Calculated properties

[TPSS] AlPN2 [R3m, no. 160]: volume = 10.5 Å³/atom
[Stillinger-Weber (force field)] Zn8S5Se3 [P3m1], -2% uniaxial strain along [1-100]: volume = 20.8 Å³/atom
[PBEsol] Pb2ZrSnO6 [Cm], +1.2% biaxial strain in the (001) plane: volume = 14.3 Å³/atom
[MACE-MPA-0+D3(BJ) (machine-learned potential)] In2AlSb3 [P3m1, no. 156]: volume = 32.7 Å³/atom
[PET-MAD-S 1.6 (machine-learned potential)] Ti2CN [R-3m, no. 166], uniaxial [0001] strain of +0.8%: volume = 9.9 Å³/atom
[MACE-MPA-0 (machine-learned potential)] Pb4MoWCr2O12 [I4/mmm, no. 139] (remark: not the ground state): volume = 13.1 Å³/atom
[PET-OMAD-S (machine-learned potential)] GeSc2Se2Te2 [I-4m2, no. 119], uniaxial [100] strain of +2%: volume = 26.0 Å³/atom
[PBE] yttrium nickel borocarbide [I4/mmm, no. 139], pressure: 15 GPa: volume = 10.1 Å³/atom
[EAM (force field)] PdAuAg2 [Pmm2, no. 25], -2% (001) biaxial strain: volume = 16.0 Å³/atom
[PBE] Cd2SSe [P3m1, no. 156], uniaxial [0001] strain of +0.75%: volume = 28.0 Å³/atom
[PBEsol] iridium monosilicide [P213, no. 198]: volume = 13.2 Å³/atom; vs expt.: IrSi (Pnma): volume 13.99 Å³/atom (diffraction)
[LDA] In5AlPSb5 [Cm], -1% uniaxial strain along [100]: volume = 31.1 Å³/atom
[PBEsol] TiP [Fm-3m], started as C2/m: volume = 15.0 Å³/atom
[PBEsol] KZnAs [F-43m, no. 216]: volume = 25.2 Å³/atom; vs expt.: KZnAs (P63/mmc): volume 26.43 Å³/atom (diffraction)
[Stillinger-Weber (force field)] Cd4Se3Te [P3m1, no. 156]: volume = 29.2 Å³/atom
[PBEsol] HfWAlC [P-6m2], at 4 GPa: volume = 14.2 Å³/atom
[revPBE] CoPd [Pm-3m, no. 221]: volume = 13.8 Å³/atom
[PET-OMat-S (machine-learned potential)] LaAl4 [I4/mmm]: volume = 21.3 Å³/atom
[PBEsol] D022 VNi3, pressure: 6 GPa: volume = 10.5 Å³/atom; vs expt.: VNi3 (I4/mmm) at ambient pressure: volume 11.14 Å³/atom (diffraction)
[CHGNet 0.3.0 (machine-learned potential)] Sr2ZrTiO6 [P4mm, no. 99]: volume = 13.7 Å³/atom
[PBE+U] MnFeTa2O8 [Cm, no. 8]: volume = 11.5 Å³/atom
[LDA] Pb6S3SeTe2 [C2/m, no. 12]: volume = 27.8 Å³/atom
[GFN1-xTB (tight binding)] AlB5P6 [P-62m]: volume = 17.5 Å³/atom
[WC] niobium pentoxide [Cm, no. 8]: volume = 12.7 Å³/atom; vs expt.: Nb2O5 (C2/c): volume 11.91 Å³/atom (diffraction)